PtPdSb4 (P4/mmm) | PET-OMat-S (machine-learned potential) | volume per atom 24 Å^3/atom
Al4Ru5Ti (P4/mmm, no. 123), at 10 gigapascals | AM05 | density of states N(E) averaged over approximately EF ± 0.2 eV 0.725 states/eV per atom
F2LiO4Sb3 (Amm2, no. 38) | DFT (PBEsol) | E_f -1.7 eV atom⁻¹
AlBGa2N4 (P-6m2, no. 187) | SevenNet-0 (machine-learned potential) (remark: doubtful: it relaxed to a cell whose proportions differ from the given one's by over 8%) | lowest optical phonon frequency at Γ (imaginary shown as negative) -394.3 cm⁻¹
CaZnC2O6 (R-3) | GW (G0W0 from PBEsol) | computed band gap 6.8 eV
CrO4S (C2/c, no. 15) | vdW-DF-cx (remark: doubtful: it includes the strain energy of another functional's geometry) | E_f -1.5 eV atom⁻¹
Al2Ga2N3Sb (R3m, no. 160) | DFT (PBEsol) (remark: without LO-TO splitting) | highest Γ-point phonon frequency 737 cm⁻¹
Pt4Si5V (P3m1, no. 156), biaxially strained by +2.4% in the (0001) plane | DFT (PBEsol) | volume per atom 16 Å^3/atom
AlCoO6Sc2 (R3, no. 146) | r2SCAN meta-GGA | electron effective mass m* 3.64 m0
AlAs2Ga2P (Imm2, no. 44), biaxially strained by -1% in the (010) plane | DFT-LDA | computed lowest direct band-gap energy E_dir 1.156 eV
SC16 gallium arsenide, uniaxial strain ε = -4.5% along [111] | HSE06 hybrid DFT | volume per atom 21 Å^3/atom; vs experiment: unstrained GaAs (F-43m): volume = 22.59 Å³/atom (diffraction)
CdSSnTe (Cm, no. 8), at 4.5 gigapascals | BLYP | computed band gap 0.0 eV
CuF4Na2 (P21/c, no. 14), biaxially strained by -1.2% in the (010) plane | r2SCAN meta-GGA | length of lattice vector a 3.218 Å | b 9.310 Å | unit-cell edge length c 5.503 Å | theoretical density 3.740 g/cm³ | mean nearest-neighbour distance 2.012 Å | shortest bond length from F to its first coordination sphere 1.910 Å; vs experiment: CuF4Na2 (P21/c): a = 3.267 Å (single crystal, single-crystal X-ray diffraction, on the paper's own axes)
CoFeIr2 (Pmmn, no. 59) | PBEsol+DMFT | largest persistent d-electron local moment in the paramagnet 1.275 Bohr magnetons | largest instantaneous d-shell magnetic moment 2.140 Bohr magnetons | quasiparticle mass enhancement factor m*/mb 2.045
BiO6SrTa (P312, no. 149) | HSE06 hybrid DFT | computed band gap 3.1 eV
CaGaLaSn (Amm2, no. 38) | PET-OMat-S (machine-learned potential) | bulk modulus B0 45 GPa
Sn4SSe3 (Cmmm), on the lattice of Ge4SSe3 | HSE06 hybrid DFT | computed band gap 0.0 eV; vs experiment: unstrained Sn4SSe3 (alloy, Pnma): band gap = 0.94 eV (300 K)
HfPbRh (Pnma, no. 62), uniaxial strain ∥ [100]: +1.5%, transverse dimensions constant | r2SCAN meta-GGA | density of states N(E) averaged over approximately EF ± 0.4 eV 0.537 states/eV per atom | energy relative to the unstrained structure 1.537 meV/atom | uniaxial tensile stress (negative in compression) 1.634 GPa
Cd2HgS2Te (Imm2, no. 44) | HLE16 | electron effective mass m* 0.16 m0
beta-lead(II) oxide, at 1 gigapascals | r2SCAN+D3(BJ) | electron effective mass m* 0.32 m0
BaSe2Mo2O11 (Cmc21), +1.5% biaxial strain in the (010) plane | DFT (PBEsol) | computed band gap 2.4 eV
MoSi4Ta2Ti (Pmm2, no. 25), uniaxial strain ε = +1% along [010] | DFT-LDA | density of states N(E) averaged over approximately EF ± 0.2 eV 0.434 states/eV per atom | energy relative to the unstrained structure 1.114 meV/atom | uniaxial tensile stress (negative in compression) 2.236 GPa
niobium monotelluride (NbTe) (P63/mmc, no. 194), biaxially strained by +1% in the (11-20) plane | r2SCAN meta-GGA | volume per atom 24 Å^3/atom
germanium tetrafluoride (GeF4) (I-43m, no. 217), at 1 gigapascals | rev-vdW-DF2 | median energy of optical transitions 12.61 eV
Ir8Ni3 (C2/m, no. 12) | DFT-LDA | density of states N(E) averaged over approximately EF ± 0.4 eV 1.204 states/eV per atom
C2H8CoN2O4Te2 (P21/c, no. 14), at 8 gigapascals | PBEsol+DMFT | computed band gap 2.2 eV
Cu4S3 (I41/amd) | DFT (PBEsol) | volume per atom 19 Å^3/atom
Fe7Ni2 (P-31m, no. 162) | r2SCAN meta-GGA | volume per atom 12 Å^3/atom
HSbTe2 (C2/m) | rev-vdW-DF2 | E_f 0.1 eV atom⁻¹
MnNi2Sb (P4/mmm, no. 123), in the MnNi2As lattice | r2SCAN meta-GGA | mean nearest-neighbour distance 2.575 Å | average Sb-site bond length (12 nearest neighbors) 2.584 Å
EuHgPb (P63mc, no. 186) | HISS | computed band gap 0.0 eV
Ba2CaReO6 (I4/m) | DFT (PBEsol) (remark: doubtful: the cell's symmetry or starting geometry may have kept it from a lower structure) | volume per atom 14 Å^3/atom; vs experiment: volume = 14.56 Å³/atom (diffraction)